Computed values

Formula & Space group & Case & Method & Result & measured \\
\hline
KAuPSe3 & C2/m & +1.2% uniaxial strain along [100] & r2SCAN & calculated min. direct gap 1.377 eV & unstrained KAuPSe3 (C2/m): band gap 1.93 eV (powder, 295 K, diffuse reflectance absorption edge) \\
Cs₂SnPbSe₆ & P1, No. 1 & biaxially strained by +2% in the (001) plane & MN15 & calculated min. direct gap 2.646 eV & - \\
ScInO3 & P2/m & - & DD-RSH-CAM & calculated min. direct gap 4.942 eV & - \\
PbTi3O7 & P21/m & -1% uniaxial strain along [100] & HSEsol & calculated min. direct gap 3.586 eV & - \\
Ti3PtS8 & R-3m & +4.5% biaxial strain in the (0001) plane, other dimensions held & HSE06+D3 & calculated min. direct gap 1.257 eV; E_strain 33.92 meV per atom; mean in-plane stress (negative in compression) 5.930 GPa & - \\
TaVO5 & Pmc21 & +1.5% biaxial strain in the (001) plane & LAK & calculated min. direct gap 2.145 eV & - \\
Rb2LaLuTe4 & P2/m & - & HSE06 & calculated min. direct gap 2.131 eV; directional harmonic mean hole mass ⟨1/m_h*⟩⁻¹ 0.388 m_0 & - \\
InVO₄ & I4₁/a, No. 88 & same cell size and shape as ScVO₄ & PBEsol & calculated min. direct gap 1.726 eV & - \\
ZnSnO3 & R32 & - & HSE06 & calculated min. direct gap 3.173 eV; directional harmonic mean hole mass ⟨1/m_h*⟩⁻¹ 1.721 m_0 & ZnSnO3 (R-3): optical gap 3.7 eV (at an unstated temperature, by optical absorption) \\
Na₂SeS & P6₃mc, No. 186 & biaxially strained by +1.6% in the (10-10) plane & QSGW & calculated min. direct gap 3.346 eV & - \\
Lu2O3 & Cmcm & - & r2SCAN+rVV10 & calculated min. direct gap 3.090 eV & Lu2O3 (Ia-3): band gap 5.5 eV (optical edge) \\
antifluorite Rb₂O & - & at p = 2 GPa & PBEsol & calculated min. direct gap 2.535 eV & - \\
CdIn₄P₄S & R3m, No. 160 & biaxially strained by +1% in the (0001) plane & HSE06 & calculated min. direct gap 1.298 eV; E_strain 2.110 meV per atom; mean in-plane stress (negative in compression) 1.338 GPa & - \\
LuS₂ & P2₁/c, No. 14 & same cell size and shape as GdS₂ & HSE06 & calculated min. direct gap 2.362 eV & - \\
Sr₂ScTaO₆ & P4/mmm, No. 123 & same cell size and shape as Ba₂ScTaO₆ & HSE06 & calculated min. direct gap 2.935 eV & - \\
Sr₂Zn₂As₃ & C2/m, No. 12 & biaxially strained by -1.2% in the (001) plane & HSE06 & calculated min. direct gap 0.728 eV & - \\
Ca2LaNbO6 & P21/c & - & M05-2X & calculated min. direct gap 8.391 eV & - \\
InAl₄As₄Sb & R3m, No. 160 & biaxially strained by -0.5% in the (0001) plane & PBEsol & calculated min. direct gap 0.502 eV & - \\
Li₂HgSiSe₄ & I-42m, No. 121 & - & HSE06 & calculated min. direct gap 2.333 eV; directional harmonic mean hole mass ⟨1/m_h*⟩⁻¹ 1.550 m_0 & - \\
InAlP₂ & P-4m2, No. 115 & - & LDA & calculated min. direct gap 1.483 eV & Al0.5In0.5P (alloy, F-43m): smallest direct gap 2.61 eV (film, 6e+17 carriers per cm³, p-type cladding layer in laser structure, photoreflectance) \\
SrB₂PbSe₆ & R-3, No. 148 & - & HSE06 & calculated min. direct gap 0.441 eV & - \\
SeO2 & Pmc21 & +1% biaxial strain in the (010) plane & r2SCAN+D3(BJ) & calculated min. direct gap 4.223 eV & - \\
kyanite (Al₂SiO₅) & - & +3% axial strain in the [010] direction & HSE06 & calculated min. direct gap 7.605 eV; E_strain 7.885 meV per atom; uniaxial stress (tension positive) 9.355 GPa & unstrained Al2SiO5 (kyanite, P-1): band gap 9.4 eV (300 K, normal-incidence specular reflectance) \\
C₃FBrTe₃ & P2₁/c, No. 14 & at p = 4 GPa & HSE06+D3 & calculated min. direct gap 1.422 eV & - \\
C₇H₅F₂NO & P2₁, No. 4 & at p = 6 GPa & DD-r2SCANH & calculated min. direct gap 5.922 eV & - \\
SrCaZn2Cl8 & I-4 & - & DD-r2SCANH & calculated min. direct gap 7.526 eV; median of the energy distribution of optical transitions 12.58 eV & - \\
NaCaCoH₆ & F-43m, No. 216 & - & B3PW91 & calculated min. direct gap 4.591 eV & - \\
InAl₅P₂As₄ & Cm, No. 8 & same cell size and shape as InAl₅P₂Sb₄ & evGW@r2SCAN & calculated min. direct gap 1.493 eV & - \\
Ca₂AsH & P4/nmm, No. 129 & - & PBEsol & calculated min. direct gap 1.339 eV & - \\
In₃Ga₃P₂As₄ & P3m1, No. 156 & biaxially strained by +2.4% in the (11-20) plane & HSE06 & calculated min. direct gap 0.429 eV & - \\
La2ScAlO6 & R-3 & - & QSGW & calculated min. direct gap 7.268 eV; median of the energy distribution of optical transitions 11.50 eV & - \\
Mg₄SSe₃ & P3m1, No. 156 & - & PBEsol & calculated min. direct gap 2.654 eV & - \\